Calculated properties

formula	symmetry	method	remark	result	measured
orthorhombic Hf$_2$B$_3$C	Imm2	r2SCAN meta-GGA	-	lowest optical phonon at the zone centre (negative if imaginary) 114.8 cm⁻¹	-
Ba2TlTaO6	Fm-3m	DFT (PBEsol)	without LO-TO splitting	highest zone-center phonon 802 cm⁻¹	-
cubic K$_6$OTe$_2$	Fm$\bar{3}$m	r2SCAN meta-GGA	-	formation energy -1.21 eV per atom	-
AgCuAl2Te4	I-42m	optB88-vdW	-	hole mass (harmonic mean over directions) 0.198 m_e	-
tetragonal CsLi$_2$TeBr	I4mm	DFT (PBEsol)	-	bulk modulus 14 GPa	-
Nb	-	r2SCAN meta-GGA	-	volume 18.0 Å³ per atom	volume = 18.56 Å³/atom (diffraction)
monoclinic Ga$_2$Te$_4$S	C2/m	rVV10	-	bulk modulus 24 GPa	-
triclinic SrGaB$_2$S$_3$O$_3$	P1	DFT (PBEsol)	doubtful: the cell and its end members may not have kept one structure	energy of mixing from SrGaB2O6 and SrGaB2S6 in the R-3 structure -55.22 meV/atom	-